[DFT-LDA] sudburyite (PdSb): volume = 20 Å³ per atom [experiment: volume = 20.10 Å³/atom (diffraction)]
[rigid-ion Morse (force field)] tetragonal BaTiO3 (space group P4mm), +0.75% biaxial strain in the (001) plane (remark: doubtful): volume = 13 Å³ per atom [experiment: unstrained BaTiO3 (P4mm): volume = 12.81 Å³/atom (298 K, diffraction)]
[CHGNet 0.3.0 (machine-learned potential)] spinel Ni2GeO4: volume = 10 Å³ per atom
[DFT (PBE)] Rb4TiPtBr12 (space group P-3m1): volume = 37 Å³ per atom